Simulation summary

Within PBE, trigonal Cu2AlGaO4 (space group P-3m1, No. 164) is found to have a mean atomic volume of 10.8 Å³ per atom.
Within PBE, rhombohedral In4GaSb5 (space group R3m, No. 160) is found to have a mean atomic volume of 35.2 Å³ per atom.
rhombohedral potassium metaantimonate (space group R-3, No. 148) was studied in PET-OMAD-S (machine-learned potential), where its mean atomic volume equals 15.5 Å³ per atom. In the lab, it shows a volume of 15.11 Å³/atom (diffraction).
Within PBEsol, hexagonal Sn3Sb4 (space group P6_3/m, No. 176) is found to have a mean atomic volume of 27.6 Å³ per atom.
Within PBE, W2MoO9 (space group Cmmm) (+3% uniaxial strain along [001]) is found to have a mean atomic volume of 14.4 Å³ per atom.
Within PBEsol, CoPt2NiSi4 (space group Pm) (at 1.5 GPa) is found to have a mean atomic volume of 13.2 Å³ per atom.
monoclinic RbLiF2 (space group C2/c, No. 15) (+0.8% [100] uniaxial strain) was studied in PBEsol, where its mean atomic volume equals 15.6 Å³ per atom. Experimentally, unstrained RbLiF2 (C2/c) has a volume of 15.92 Å³/atom (diffraction).
orthorhombic CoNi (space group Imma, No. 74) was studied in PBEsol, where its mean atomic volume equals 10.4 Å³ per atom.
Within MACE-MPA-0 (machine-learned potential), ZrTiO4 (space group I-4m2) is found to have a mean atomic volume of 13.4 Å³ per atom.
Within PBE, cubic CuZnH3 (space group Pm-3m, No. 221) (at 3 gigapascals) is found to have a mean atomic volume of 8.4 Å³ per atom.
cubic YCd3 (space group Fm-3m, No. 225) (at 3 gigapascals) was studied in r2SCAN, where its mean atomic volume equals 21.8 Å³ per atom. Measurements on YCd3 (Fm-3m) at ambient pressure find a volume of 25.45 Å³/atom (diffraction).
Within SevenNet-0 (machine-learned potential), orthorhombic W3MoGeSi7 (space group Imm2, No. 44) is found to have a mean atomic volume of 13.9 Å³ per atom.
MgZn4S5 (space group R3m) (-1.5% biaxial strain in the (0001) plane) was studied in PET-OMat-S (machine-learned potential), where its mean atomic volume equals 20.3 Å³ per atom.
rorisite (CaFCl) (space group P4/nmm, No. 129) was studied in SevenNet-l3i5 (machine-learned potential), where its mean atomic volume equals 17.8 Å³ per atom. Experiment gives it a volume of 17.23 Å³/atom (diffraction).
tetragonal Sn2Si3Ge5 (space group I-4m2, No. 119) (-2.4% [110] uniaxial strain) was studied in SevenNet-l3i5 (machine-learned potential), where its mean atomic volume equals 24.4 Å³ per atom.
orthorhombic Ga4PAs3 (space group Amm2, No. 38) (ε_biax = -3% in the (001) plane) was studied in GFN1-xTB (tight binding), where its mean atomic volume equals 22.9 Å³ per atom.